Calculated properties

compound; space group; case; measured; theory; remark; result
orthorhombic BaSi2; Pnma; P substituting for Si (site 3 of 3), 1 in 16; undoped BaSi2 (Pnma): band gap 1.3 eV; GGA-PBE; -; "calculated largest spacing between adjacent energy levels near the Fermi level 0.777 eV; calculated energy gap between occupied and unoccupied states 0.000 eV"
TaVS4; P-6m2; Nb substituting for Ta, 1 in 4; -; PBE+D3(BJ); -; "electronic density of states near the Fermi level (within about 0.4 eV) 0.535 states/eV per atom; spin polarization near E_F -14.02 %; total spin magnetic moment of the cell 3.724 Bohr magnetons; max. atomic spin moment m_s 0.813 Bohr magnetons"
InGaAlAs3; Imm2; -; -; PBE0@PBE; -; calculated E_g^dir 1.805 eV
TaTi3Si3Ge; Pmm2; -; -; GGA-PBE; -; electronic density of states near the Fermi level (within about 0.4 eV) 0.593 states/eV per atom
In2AlSb2As; Imm2; (100) slab, 8.8 Å thick film; -; HSE; -; electron affinity (EA) 3.69 eV
CoTa2O6; P42/mnm; -; -; HSE; -; magnetic moment per atom 0.33 μB per atom
Ir2SbAsS2; P21; (001) surface, 17.7 Å film; -; GGA-PBEsol; -; VBM depth below vacuum 5.00 eV
SnCuO2; P4mm; sheet, 2 layers; -; PBE+D3(BJ); -; "average nearest-neighbor distance 2.020 Å; thickness excluding van der Waals radii 5.928 Å; average interlayer spacing 4.380 Å"
WMoTe4; Cm; sheet, 1 layer; -; HSE06@PBE; -; VBM depth below vacuum 4.86 eV
ordered ZnGa0.5Al1.5O4; Cm; -; -; LDA; -; "lattice parameter along the a axis 16.95 Å; b-axis length 3.066 Å; c-axis lattice parameter 5.310 Å"
NbSSe; R3m; sheet, 1 layer; -; PBE+D3(BJ); -; formation energy -0.89 eV/atom
ordered Sn0.25Ge0.125Si0.625; R3m; -; -; GGA-PBE; -; bulk modulus B_0 64 GPa
PdNiGe; Amm2; -; -; MACE-MPA-0 (machine-learned potential); -; wavenumber of the lowest-lying optical phonon at the Brillouin zone centre (negative if imaginary) 76.57 cm^-1
Al4Ga8C3; C2; -; -; GGA-PBE; -; electronic density of states near the Fermi level (within about 0.4 eV) 0.256 states/eV per atom
tetragonal WO3; P4/nmm; -; volume 13.83 Å³/atom (diffraction); GGA-PBEsol; -; atomic volume 14.0 Å^3/atom
TaVN2; Imm2; (100) slab, 8.5 Å thick film; -; GGA-PBEsol; -; electronic density of states near the Fermi level (within about 0.2 eV) 0.664 states/eV per atom
LaBiFe2O6; R3; -; -; GGA-PBEsol; -; "electronic density of states near the Fermi level (within about 0.4 eV) 0.447 states/eV per atom; spin polarization near E_F -87.75 %; max. atomic spin moment m_s 3.446 Bohr magnetons"
AuSb2GaTe5; P3m1; neutral gold vacancy (V(Au)), pure-element reservoirs, 36-atom supercell; -; GGA-PBE; doubtful: it includes the strain energy of another functional's geometry; formation energy E_f 0.31 eV
Al2Au; I4/mcm; neutral aluminum on the gold site (Al(Au)), 24-atom simulation cell, Au-rich chemical potentials; -; PET-OMAD-S (machine-learned potential); -; formation energy E_f 1.08 eV
ordered Ge0.5Si0.5O2; P-421m; (001) slab, 16.7 Å thick film; -; GGA-PBEsol; -; "average nearest-neighbor distance 1.804 Å; film thickness t from the outermost nuclear positions 15.59 Å; minimum atomic pair distance r_min 1.753 Å"
ZrSi5N8; I-4; V substituting for Si (site 1 of 2), 1 in 10; -; WC; doubtful: it includes the strain energy of another functional's geometry; substitution energy 1.12 eV
NbW4; I4/mmm; -; -; GGA-PBEsol; -; wavenumber of the lowest-lying optical phonon at the Brillouin zone centre (negative if imaginary) 108.1 cm^-1
Sn2SiGe3; P3m1; -; -; PET-OMat-S (machine-learned potential); -; wavenumber of the lowest-lying optical phonon at the Brillouin zone centre (negative if imaginary) 39.19 cm^-1
3R-MoS2; R3m; Ta substituting for Mo, 1 in 12; -; PBE+D3(BJ); -; "calculated largest spacing between adjacent energy levels near the Fermi level 0.708 eV; calculated energy gap between occupied and unoccupied states 0.000 eV"
hexagonal CdTe; -; (10-10) slab, 4.0 Å thick film; CdTe (F-43m): ionisation energy 5.9 eV (photoemission threshold); GGA-PBEsol; -; VBM depth below vacuum 5.39 eV
YScCl6; R3; -; -; PET-OMAD-S+D3(BJ) (machine-learned potential); -; atomic volume 26.0 Å^3/atom
RhAl2; P4/mmm; neutral N interstitial, 24-atom cell, Al-rich; -; LDA; doubtful: it includes the strain energy of another functional's geometry; formation energy E_f -1.97 eV
rhombohedral In2O3; -; (0001) slab, 9.8 Å thick film; In2O3 (Ia-3): electron affinity 4.5 eV; RPBE; -; electron affinity (EA) 4.94 eV
Cd2ZnS3; C2; (100) slab, 18.0 Å thick film; -; r²SCAN; -; VBM depth below vacuum 6.28 eV
PbSnS2; Amm2; (010) slab, 6.2 Å thick film; bulk PbSnS2 (Pnma): optical gap 1.05 eV; HSE06@PBE; -; calculated energy band gap 1.35 eV
GaP; -; (110) slab, 3.8 Å thick film; ionisation energy 6.01 eV ((110) face); revPBE; -; VBM depth below vacuum 5.42 eV
fcc Ir; Fm-3m; (110) surface, 8.2 Å film; -; MEAM (force field); -; surface energy γ 3.06 J/m^2